Computed values

Compound & Symmetry & System & Method & Remark & Result & experiment \\
\hline
CoNi4Ag3 & P4mm, No. 99 & - & r²SCAN & - & computed band gap Eg 0.00 eV & - \\
gray As & R-3m & -2.4% biaxial strain in the (0001) plane & r2SCAN+D3(BJ) & - & cell volume per atom 22.2 Å^3/atom & unstrained As (R-3m): volume = 21.53 Å³/atom (diffraction) \\
LiNbO3-type zinc metagermanate & R3c, No. 161 & -0.8% biaxial strain in the (11-20) plane & r²SCAN & - & lattice parameter a 5.003 Å; lattice parameter c 12.96 Å; ρ 6.551 g cm⁻³; mean NN distance 1.890 Å; minimum first-shell coordination distance d_min of O 1.867 Å; maximum first-shell O–neighbour separation r_max 1.978 Å & - \\
powellite (calcium molybdate) & - & +1.6% biaxial strain in the (100) plane & HSE06 & - & lattice parameter c 11.65 Å; ρ 4.129 g cm⁻³; mean NN distance 1.885 Å; minimum first-shell coordination distance d_min of Ca 2.483 Å; maximum first-shell Ca–neighbour separation r_max 2.509 Å; strain perpendicular to the (100) plane -1.223 % & unstrained CaMoO4 (powellite, I41/a): density = 4.34 g/cm³ (average specific gravity of natural samples); unstrained CaMoO4 (scheelite, I41/a): a = 5.226, c = 11.43 Å (298 K, X-ray diffraction) \\
LaCoAs2 & P4/nmm, No. 129 & - & PBEsol & - & cell volume per atom 19.4 Å^3/atom & - \\
NbWS3Se & P3m1, No. 156 & - & GFN1-xTB (tight binding) & doubtful: it relaxed to a cell whose proportions differ from the given one's by over 8% & cell volume per atom 17.0 Å^3/atom & - \\
RuCo2Ni2Si10 & R3m, No. 160 & - & PET-OMat-S (machine-learned potential) & - & cell volume per atom 13.5 Å^3/atom & - \\
Fe5Co2Sn & I4/mmm, No. 139 & - & r²SCAN & - & magnetization M 2.21 μ_B/atom & - \\